* 2H-SiC, -1% equibiaxial strain in (11-20): MACE-MPA-0 (machine-learned potential) volume 10.5 Å³/atom [experiment: unstrained SiC (P63mc): volume = 10.34 Å³/atom (diffraction)]
* Ti3TaNb4Ru8 (P4mm), -0.5% biaxial strain in the (100) plane: PET-OMat-S (machine-learned potential) volume 15.4 Å³/atom
* Ag2S (Cmcm): PBEsol+U (remark: doubtful: it relaxed to a cell whose proportions differ from the given one's by over 8%) volume 19.4 Å³/atom [experiment: Ag2S (P21/c): volume = 17.97 Å³/atom (diffraction)]
* ordered InP0.5Sb0.5 (P-4m2): PBEsol+D3(BJ)-ATM volume 28.9 Å³/atom